Simulation summary

AlNiO2 (C2/m), (111)-oriented surface / DFT (r2SCAN) / ionization energy 4.44 eV
Au2PdO4 (Fddd), (001)-oriented surface / DFT (r2SCAN) / work function 6.03 eV
ThCo2Si2 (I4/mmm) / DFT (r2SCAN) / shear modulus 92 GPa / Young's modulus 231 GPa
K2SH2Se (Pm) / r2SCAN+rVV10 / bulk modulus 17 GPa
ReB2-type RuB2 / DFT (r2SCAN) / density 7.65 g/cm³ / energy above competing phases 15 meV/atom / cohesive energy 6.50 eV/atom / states at Fermi level 0.35 per eV per atom; vs experiment: RuB2 (Pmmn): density 7.567 g/cm³ (X-ray)
LiGeSi3As4 (Pbam) / r2SCAN+rVV10 / volume 22.7 Å³ per atom
BiBO3 (P2_12_12_1) / HSEsol / volume 12.7 Å³ per atom; vs experiment: BiBO3 (P21/c): volume 13.07 Å³/atom (diffraction)
Sc2Si2O7 (P41212) / DFT (r2SCAN) / magnetic moment 0.00 μB per atom
rutile IrO2 / DFT (r2SCAN) / shear modulus 109 GPa / Young's modulus 290 GPa
defect chalcopyrite Al2ZnTe4 / G0W0@r2SCAN / calculated band gap by G0W0 2.94 eV
Bi7Y8Te9 (Cmm2) / r2SCAN+rVV10 / shear modulus 34 GPa / Young's modulus 86 GPa
CuV (P4/nmm), (001)-oriented surface / DFT (r2SCAN) / surface energy 2.26 J/m²